Simulation summary

Cd3PbS2Te2 (space group #160)
functional: PBEsol
harmonic mean of the directional hole effective masses: 0.270 m₀

Pb3MgSnSe5 (space group #160)
functional: r2SCAN
a: 4.242 Å
c-axis length: 52.52 Å
theoretical density: 7.056 g cm⁻³
average nearest-neighbor distance: 2.978 Å

stannite-type Cu2ZnSiS4
functional: PBEsol
remark: doubtful: it relaxed to a cell whose proportions differ from the given one's by over 8%
mean atomic volume: 17.6 Å³ per atom
expt.: Cu2ZnSiS4 (Pmn21): volume = 18.26 Å³/atom (296 K, diffraction)

NbIr2 (space group C2/m)
functional: r2SCAN+rVV10
near-Fermi-level density of states (DOS, window half-width ≈ 0.2 eV): 0.846 states/eV per atom

PtCu2Al3 (space group #123)
functional: OFR2
near-Fermi-level density of states (DOS, window half-width ≈ 0.2 eV): 0.243 states/eV per atom

Cr2ZnC (space group #166)
functional: SevenNet-0 (machine-learned potential)
remark: without LO-TO splitting
highest Γ-point phonon frequency: 535 cm⁻¹

WMo5 (space group #164)
functional: PET-OMAD-S (machine-learned potential)
mean atomic volume: 15.4 Å³ per atom

NbIrCu4 (space group #216)
functional: HISS
polycrystalline P-wave velocity: 5.373 km s⁻¹
polycrystalline transverse sound velocity: 2.778 km s⁻¹
Debye temperature (elastic): 397.9 K

Co2B (space group #140)
functional: PBEsol+DMFT
maximum PM-phase persistent d-shell moment: 0.433 μ_B
maximum equal-time d-shell moment: 1.483 μ_B
quasi-particle mass in units of the bare band mass: 1.740

In2Ga2Al2AsN5 (space group #5)
functional: PET-MAD-S 1.6 (machine-learned potential)
softest optical mode frequency at q = 0 (negative if unstable): 69.61 cm⁻¹

Hf2Nb3WN6 (space group #38)
functional: SevenNet-0 (machine-learned potential)
softest optical mode frequency at q = 0 (negative if unstable): 19.83 cm⁻¹

RbMgBiCl6 (space group P312), at 3 GPa
functional: r2SCAN
mean atomic volume: 27.7 Å³ per atom

MoAsF6 (space group #148)
functional: HSE06
calculated energy band gap: 3.49 eV

V3As2 (space group #83)
functional: PBEsol
magnetic moment per atom: 0.14 μB/atom

Nb2Co2In (space group P4/mbm), -1.5% uniaxial strain along [100]
functional: r2SCAN
c-axis length: 3.089 Å
theoretical density: 9.211 g cm⁻³
average nearest-neighbor distance: 2.565 Å
d_min(Nb–first shell): 2.549 Å
maximum first-shell Nb–neighbour separation r_max: 2.611 Å
average lateral strain: 0.530 %

VWSi2C4 (space group #156), fixed NbWSi2C4 cell
functional: WC
near-Fermi-level density of states (DOS, window half-width ≈ 0.2 eV): 0.350 states/eV per atom